First-principles data

Calculations on CrMg₆N₅ (P6₃/mcm) with r2SCAN yield a slope of E_g versus pressure of -2.7 meV/GPa, a calculated ∂E_g/∂(ln V) of 0.29 eV, a calculated hydrostatic deformation potential of the lowest direct gap (dE/d ln V) of 0.15 eV, a volume scaling exponent of the magnetic moment of 0.27 and a bulk modulus of 108 GPa.
Calculations on In₂SrS₄ (Fddd) with r2SCAN+rVV10 yield a slope of E_g versus pressure of 34.7 meV/GPa, a calculated ∂E_g/∂(ln V) of -1.39 eV, a calculated hydrostatic deformation potential of the lowest direct gap (dE/d ln V) of -1.44 eV and a bulk modulus of 40.1 GPa.
With r2SCAN, we obtain for CaAg2F4 (Cmmm) a slope of E_g versus pressure of -91.1 meV/GPa, a calculated ∂E_g/∂(ln V) of 3.10 eV, a calculated hydrostatic deformation potential of the lowest direct gap (dE/d ln V) of 3.11 eV and a bulk modulus of 34.0 GPa.
With r2SCAN+rVV10, we obtain for WF6 (Pnma) a slope of E_g versus pressure of -49.1 meV/GPa, a calculated ∂E_g/∂(ln V) of 0.74 eV, a calculated hydrostatic deformation potential of the lowest direct gap (dE/d ln V) of 0.74 eV and a bulk modulus of 15.1 GPa.
With r2SCAN+U, we obtain for V₂AlF₉ (P3̄m1) a slope of E_g versus pressure of -10.2 meV/GPa, a calculated ∂E_g/∂(ln V) of 1.23 eV, a calculated hydrostatic deformation potential of the lowest direct gap (dE/d ln V) of 0.65 eV, a volume scaling exponent of the magnetic moment of 0.09 and a bulk modulus of 120 GPa.
Calculations on CdMg₂O₃ (Cc) with r2SCAN yield a slope of E_g versus pressure of 21.8 meV/GPa, a calculated ∂E_g/∂(ln V) of -2.57 eV, a calculated hydrostatic deformation potential of the lowest direct gap (dE/d ln V) of -2.74 eV and a bulk modulus of 118 GPa.
With r2SCAN, we obtain for SnMg₂S₄ (P4₁22) a slope of E_g versus pressure of 9.1 meV/GPa, a calculated ∂E_g/∂(ln V) of -0.62 eV, a calculated hydrostatic deformation potential of the lowest direct gap (dE/d ln V) of -0.99 eV and a bulk modulus of 68.5 GPa.
With r2SCAN+rVV10, we obtain for Ba2Sb2S5 (Ima2) a slope of E_g versus pressure of -142 meV/GPa, a calculated ∂E_g/∂(ln V) of 4.71 eV, a calculated hydrostatic deformation potential of the lowest direct gap (dE/d ln V) of 1.98 eV and a bulk modulus of 33.3 GPa.
Calculations on H₃OSbF₆ (I2₁3) with r2SCAN+rVV10 yield a slope of E_g versus pressure of -15.7 meV/GPa, a calculated ∂E_g/∂(ln V) of 0.41 eV, a calculated hydrostatic deformation potential of the lowest direct gap (dE/d ln V) of -0.65 eV and a bulk modulus of 26.1 GPa.
With r2SCAN, we obtain for ZnN₆ (C2) a slope of E_g versus pressure of -125 meV/GPa, a calculated ∂E_g/∂(ln V) of 2.53 eV, a calculated hydrostatic deformation potential of the lowest direct gap (dE/d ln V) of 2.73 eV and a bulk modulus of 20.3 GPa.
With r2SCAN+rVV10, we obtain for Lu₂CI₂ (P3̄m1) a slope of E_g versus pressure of -66.1 meV/GPa, a calculated ∂E_g/∂(ln V) of 2.33 eV, a calculated hydrostatic deformation potential of the lowest direct gap (dE/d ln V) of 1.04 eV and a bulk modulus of 35.3 GPa.
Calculations on C₁₆H₄N₄Cl₄ (P1̄) with r2SCAN+rVV10 yield a slope of E_g versus pressure of -64.1 meV/GPa, a calculated ∂E_g/∂(ln V) of 0.80 eV, a calculated hydrostatic deformation potential of the lowest direct gap (dE/d ln V) of 0.31 eV and a bulk modulus of 12.5 GPa.
With r2SCAN+U, we obtain for CaMn₂P₄O₁₄ (P1) a slope of E_g versus pressure of 64.5 meV/GPa, a calculated ∂E_g/∂(ln V) of -2.96 eV, a calculated hydrostatic deformation potential of the lowest direct gap (dE/d ln V) of -2.76 eV, a volume scaling exponent of the magnetic moment of 0.05 and a bulk modulus of 45.8 GPa.
Calculations on W₂BaTeO₉ (P2₁) with r2SCAN yield a slope of E_g versus pressure of -32.9 meV/GPa, a calculated ∂E_g/∂(ln V) of 2.03 eV, a calculated hydrostatic deformation potential of the lowest direct gap (dE/d ln V) of 0.27 eV and a bulk modulus of 61.8 GPa.
With r2SCAN+U, we obtain for Co₃As₂O₈ (P2₁/c) a slope of E_g versus pressure of 11.2 meV/GPa, a calculated ∂E_g/∂(ln V) of -1.10 eV, a calculated hydrostatic deformation potential of the lowest direct gap (dE/d ln V) of -1.72 eV, a volume scaling exponent of the magnetic moment of 0.04 and a bulk modulus of 97.9 GPa.
With r2SCAN, we obtain for InScF₄ (C2/c) a slope of E_g versus pressure of -164 meV/GPa, a calculated ∂E_g/∂(ln V) of 4.26 eV, a calculated hydrostatic deformation potential of the lowest direct gap (dE/d ln V) of 4.26 eV and a bulk modulus of 26.0 GPa.
Calculations on NbNi₂BO₆ (Pnma) with r2SCAN+U yield a slope of E_g versus pressure of -5.2 meV/GPa, a calculated ∂E_g/∂(ln V) of 1.00 eV, a calculated hydrostatic deformation potential of the lowest direct gap (dE/d ln V) of 1.00 eV, a volume scaling exponent of the magnetic moment of 0.05 and a bulk modulus of 193 GPa.
With r2SCAN+U, we obtain for Ba2MgV2Si4O14 (P1) a slope of E_g versus pressure of 17.1 meV/GPa, a calculated ∂E_g/∂(ln V) of -1.31 eV, a calculated hydrostatic deformation potential of the lowest direct gap (dE/d ln V) of -1.06 eV, a volume scaling exponent of the magnetic moment of 0.28 and a bulk modulus of 76.8 GPa.
With r2SCAN+U, we obtain for AlPdNiF₆ (C2/c) a slope of E_g versus pressure of -14.4 meV/GPa, a calculated ∂E_g/∂(ln V) of 0.76 eV, a calculated hydrostatic deformation potential of the lowest direct gap (dE/d ln V) of 0.62 eV, a volume scaling exponent of the magnetic moment of 0.06 and a bulk modulus of 52.9 GPa.
Calculations on Zr₂TeS₃ (C2/m) with r2SCAN+rVV10 yield a slope of E_g versus pressure of -75.6 meV/GPa, a calculated ∂E_g/∂(ln V) of 1.59 eV, a calculated hydrostatic deformation potential of the lowest direct gap (dE/d ln V) of 1.32 eV and a bulk modulus of 21.0 GPa.
Experiment gives AlF3 (R-3c) a bulk modulus of 53.06 GPa (powder, 295 K, diamond-anvil X-ray diffraction). With r2SCAN, we obtain for AlF₃ (P4/mbm) a slope of E_g versus pressure of 56.5 meV/GPa, a calculated ∂E_g/∂(ln V) of -6.75 eV, a calculated hydrostatic deformation potential of the lowest direct gap (dE/d ln V) of -6.25 eV and a bulk modulus of 119 GPa.
Calculations on CsAg3S2 (C2/m) with r2SCAN yield a slope of E_g versus pressure of 18.3 meV/GPa, a calculated ∂E_g/∂(ln V) of -0.65 eV, a calculated hydrostatic deformation potential of the lowest direct gap (dE/d ln V) of -0.23 eV and a bulk modulus of 35.4 GPa.
Calculations on CsRbBeF4 (P21/m) with r2SCAN yield a slope of E_g versus pressure of 252 meV/GPa, a calculated ∂E_g/∂(ln V) of -5.23 eV, a calculated hydrostatic deformation potential of the lowest direct gap (dE/d ln V) of -5.42 eV and a bulk modulus of 20.7 GPa.
Experimentally, AgI (F-43m) has a bulk modulus of 24.3 GPa (cubic ZnS type, mean cation polyhedral modulus, equals crystal's by symmetry). With r2SCAN+rVV10, we obtain for AgI (F-43m) a slope of E_g versus pressure of -0.6 meV/GPa, a calculated ∂E_g/∂(ln V) of 0.02 eV, a calculated hydrostatic deformation potential of the lowest direct gap (dE/d ln V) of 0.02 eV and a bulk modulus of 32.2 GPa.